Within PET-OMAD-S (machine-learned potential), SnSr$_{3}$Te$_{4}$ (space group Pm$\bar{3}$m, cubic) is found to have an atomic volume of 34.8 Å³/atom.
Within r2SCAN meta-GGA, Ag$_{2}$S (silver sulfide) (space group Pn$\bar{3}$m, cubic) is found to have an elastic constant C$_{11}$ of 48.27 GPa, an elastic constant C$_{12}$ of 50.96 GPa and an elastic constant C$_{44}$ of -1.22 GPa.
Within DFT (PBE), MoHfC (space group P3m1, trigonal) is found to have an average DOS within approximately ±0.2 eV of the Fermi level of 0.652 states/eV per atom and a mean magnitude of the group velocity on the Fermi surface of 2.181 10⁵ m/s.
TiAlN2 (space group P-4m2) was studied in DFT (PBEsol), where its formation enthalpy equals -1.29 eV/atom.
Within DFT (PBE), LiGa (space group Fd-3m) (-2% biaxial strain in the (001) plane) is found to have a calculated energy gap of 0.00 eV.
Experimentally, unstrained ZnS (cubic, F-43m) has a thermal conductivity of 26.6 W/(m K) (single crystal, 298 K). Experimentally, unstrained ZnS (zincblende, F-43m) has a thermal conductivity of 26.5 W/(m K) (273 K) and a thermal conductivity of 26.4 W/(m K) (273 K, mineral). Within DFT (PBEsol), zinc-blende ZnS (+3% uniaxial deformation along [001]) is found to have a lowest q = 0 optical phonon frequency ν$_{opt}$ (minus sign if imaginary) of 274.5 cm⁻¹, a mean κ$_{lat}$ (T = 300 K) of 38.01 W/mK, a κ$_{L}$ perpendicular to c at 300 K of 37.27 W/mK, a lattice contribution to the c-axis thermal conductivity at 300 K of 39.49 W/mK and a directionally averaged lattice thermal conductivity at 300 K without isotope scattering of 43.36 W/mK.
Experiment gives GeTe (R3m) a hole mass of 0.3 m_e (2e+20 carriers per cm³, density-of-states). Within SCAN, alpha-germanium telluride (-1.6% isotropic strain within the (0001) plane) (remark: doubtful: the gap is so narrow that the bands may be inverted) is found to have an orientationally averaged effective hole mass (harmonic average) of 0.120 m0.
Experiment gives La2O3 (Ia-3) at ambient pressure a volume of 18.62 Å³/atom (diffraction). Within r2SCAN meta-GGA, A-type lanthanum oxide (P = 2 GPa) is found to have an atomic volume of 16.1 Å³/atom.